Computed values

Q: What does PBEsol give for TaMoInC (space group P-6m2)?
A: The formation energy is -0.3 eV/atom.

Q: What does BEEF-vdW give for Mg$_4$Rh$_3$Cu (space group R-3m)?
A: The formation energy is -0.4 eV/atom.

Task: estimate the r2SCAN+SOC result for PbZnS2 (space group Pmn21).
Answer: formation energy -0.7 eV/atom

Q: What does PET-OMAD-S (machine-learned potential) give for Pd$_3$B$_2$ (space group R-3c)?
A: The formation energy is -0.2 eV/atom.

Q: What does rMS-RPBEl give for IrPt$_2$Zn (space group P4/mmm)?
A: The formation energy is -0.2 eV/atom.

Task: estimate the r2SCAN result for Cs$_4$BaSr$_3$Bi$_4$ (space group I-42m).
Answer: formation energy -0.9 eV/atom

Task: estimate the HSE06 result for NaLiSe (space group F-43m).
Answer: formation energy -1.2 eV/atom

Q: What does r2SCAN give for InMnGaF$_6$ (space group P312)?
A: The formation energy is -2.6 eV/atom.

Q: What does OFR2 give for LuZr$_3$N$_4$ (space group Pm-3m)?
A: The formation energy is -2.0 eV/atom.

Q: What does PBEsol give for ordered In$_{0.5}$Al$_{0.5}$S (space group C2/m)?
A: The formation energy is -0.8 eV/atom.

Q: What does LDA give for Ta$_6$Zn$_2$GaAl$_3$ (space group C2) (remark: doubtful: it includes the strain energy of another functional's geometry)?
A: The formation energy is -0.1 eV/atom.

Task: estimate the optB88-vdW result for LaZn (space group Imma).
Answer: formation energy -0.3 eV/atom
In experiments on LaZn (Pm-3m), the formation enthalpy is -59.99 kJ/mol (powder, 298 K, solution calorimetry in liquid tin).

Q: What does PET-MAD-S 1.6 (machine-learned potential) give for Ca$_4$AsS$_2$Cl (space group I4/mmm)?
A: The formation energy is -2.2 eV/atom.

Q: What does PBEsol give for Al4PAs3 (space group Amm2)?
A: The formation energy is -0.5 eV/atom.

Task: estimate the PBEsol result for Ge$_3$Si$_4$C$_7$ (space group R3m).
Answer: formation energy 0.0 eV/atom

Task: estimate the PBEsol result for Sb2S2Se (space group Pnnm).
Answer: formation energy -0.2 eV/atom

Q: What does HSE06 give for CsHF$_2$ (space group R-3m) (remark: doubtful: it includes the strain energy of another functional's geometry)?
A: The formation energy is -2.4 eV/atom.
As measured, CsHF2 (I4/mcm) has a formation enthalpy of -923.8 kJ/mol (single crystal, 298 K).

Task: estimate the r2SCAN+SOC result for WMoIrRh (space group Pmmm).
Answer: formation energy -0.2 eV/atom

Task: estimate the HSE06 result for CrAu$_4$ (space group I4/m) (remark: not the ground state).
Answer: formation energy -0.1 eV/atom

Q: What does HSE06 give for Pd$_5$Sn (space group R32)?
A: The formation energy is -0.5 eV/atom.

Task: estimate the HSE06 result for ScCu$_4$Al (space group F-43m).
Answer: formation energy -0.3 eV/atom

Task: estimate the BEEF-vdW result for AgCuTlInSe$_4$ (space group I-4).
Answer: formation energy -0.3 eV/atom

Q: What does LDA give for In$_2$AlNSb$_2$ (space group P3m1)?
A: The formation energy is 0.0 eV/atom.

Task: estimate the MACE-MPA-0 (machine-learned potential) result for Ti2Mo2N3 (space group C2/m).
Answer: formation energy -1.0 eV/atom